Calculated properties

## D019 Fe3Ge in P63/mmc
LAK results
N(E) within ~0.4 eV of EF: 0.540 states/eV per atom
spin polarization near the Fermi level: -35.46 %
max. atomic spin moment ms: 2.773 μB
lab value: ordered moment 2 μB (hexagonal kagome, Mn3Sn type, for Fe)

## Co₁₂Al₁₁CdSi₆ in P31m
PBEsol results
N(E) within ~0.4 eV of EF: 0.606 states/eV per atom

## MgY3Zn4 in R-3m, neutral Y-on-Zn antisite (14-fold site), 32-atom cell
HSE06 results
N(E) within ~0.4 eV of EF: 0.539 states/eV per atom

## MnNi₂Zn in Fm3̄m, neutral Zn vacancy defect, 32-atom host supercell
SOGGA results
N(E) within ~0.4 eV of EF: 0.585 states/eV per atom
spin polarization near the Fermi level: -17.39 %
net magnetic moment of the simulation cell (spin only): 35.59 μB
max. atomic spin moment ms: 3.423 μB